Calculated properties

Hf₈Fe₂Pt (C2/m, no. 12) / r2SCAN / average volume per atom: 19.4 Å3/atom
LaMnNiSi2 (I-4m2) / r2SCAN / average volume per atom: 17.3 Å3/atom
Ta₃Nb₄Sn (P4/mmm, no. 123) / r2SCAN / average volume per atom: 18.4 Å3/atom
AgCuPO4 (I-4) / r2SCAN / average volume per atom: 12.8 Å3/atom [measured: AgCuPO4 (P21/c): volume 11.65 Å³/atom (293 K, diffraction)]